GGA-PBEsol predicts that AlSrGeH in P3m1 has a lowest zone-center optical phonon frequency (negative if imaginary) of 119.3 cm^-1. LDA gives AuCu3-type YIn3 in Pm-3m an aggregate compressional wave velocity VP of 3.797 km s⁻¹, a vt (polycrystal) of 2.046 km s⁻¹ and a Debye temperature ΘD from the average sound velocity of 239.0 K. MACE-MPA-0 (machine-learned potential) gives CoRuMo2Ta4 in R-3m (-2% biaxial strain in the (0001) plane) an energy relative to the unstrained structure of 17.38 meV/atom and a mean in-plane stress σ∥ (positive = tensile) of -8.839 GPa. GGA-PBEsol predicts that diniobium pentoxide in P2/m has an electron effective mass of 0.65 mₑ. When Nb2O5 (α) is measured, the electron mass is 4 m_e (oxygen-deficient, n-type, Seebeck effect). GGA-PBE predicts that MnCrZr in Amm2 has a cell parameter a of 8.025 Å, a unit cell dimension b of 5.050 Å and a c-axis length of 8.761 Å. GGA-PBEsol gives Sn2Ni3Pt3 in P-4m2 (-2.4% uniaxial strain along [110]) (remark: doubtful) a DOS within ~0.2 eV of EF of 0.384 states/eV per atom. PET-MAD-S 1.6 (machine-learned potential) gives B2NP in P3m1 an elastic stiffness c44 of 167.5 GPa. GGA-PBE predicts that SnCSi2O8 in Imm2 has a calculated band-gap energy of 2.38 eV. PET-MAD-S 1.6 (machine-learned potential) gives ordered Ga0.5Al0.5N in R-3m a lowest zone-center optical phonon frequency (negative if imaginary) of 136.0 cm^-1. PET-MAD-S 1.6 (machine-learned potential) gives Mo2W5 in I4/mmm (-1.2% biaxial strain in the (001) plane) an energy relative to the unstrained structure of 5.830 meV/atom and a mean in-plane stress σ∥ (positive = tensile) of -4.991 GPa. GGA-PBEsol predicts that ordered Mg0.2Zn0.8O in C2/m (-0.5% biaxial strain in the (001) plane) has an electron effective mass of 0.22 mₑ. MACE-MPA-0 (machine-learned potential) predicts that AlBiCe2O6 in P4/mmm has an E_form of -2.40 eV atom⁻¹. LDA gives hexagonal diamond elemental silicon (+4.5% biaxial strain in the (0001) plane) (remark: without LO-TO splitting) a highest optical phonon frequency at Γ of 493 cm^-1. Experiment gives unstrained Si (4-layer polytype, P63/mmc) a highest zone-centre phonon of 516 cm⁻¹ (powder, Raman at room temperature). LDA predicts that Si2GeSn in P3m1 has a DOS within ~0.2 eV of EF of 0.069 states/eV per atom. GGA-PBEsol gives Ga3Co2Ir in P4/mmm (at 3 GPa) a DOS within ~0.2 eV of EF of 0.424 states/eV per atom, a spin polarization near the Fermi level of 21.94 % and a largest local spin magnetic moment μ_spin of 0.303 μB. PBE0 predicts that GaAl2Sb3 in I-4m2 (-1% uniaxial strain along [001]) has a calculated band-gap energy of 1.97 eV. PBE+U gives CoNaKO2 in Cccm a cell parameter a of 9.339 Å, a unit cell dimension b of 9.802 Å and a c-axis length of 6.718 Å. GGA-PBE predicts that lead(II) titanate in Amm2 has an atomic volume of 13.1 Å3/atom. Experiment gives PbTiO3 (P4mm) a volume of 12.68 Å³/atom (298 K, diffraction). GGA-PBE predicts that ordered Sc0.75Al0.25N in C2/m has an E_form of -1.74 eV atom⁻¹. GGA-PBEsol gives NiLa2O4 in Fmmm a longest Ni–X distance (X = first-shell neighbor) of 1.913 Å. WC gives MnFe2Ni3 in P4/mmm a calculated band-gap energy of 0.00 eV. TPSS gives InB2N3 in Cmcm a calculated band-gap energy of 0.46 eV. GGA-PBE gives Hg5S3Te2 in R3m a lowest zone-center optical phonon frequency (negative if imaginary) of 13.55 cm^-1. GGA-PBE gives Zn4Mg3O7 in R3m (R3m order with 14% unlike pairs) a ΔE relative to the R3m ordered structure (29% unlike pairs) of 3.354 meV/atom.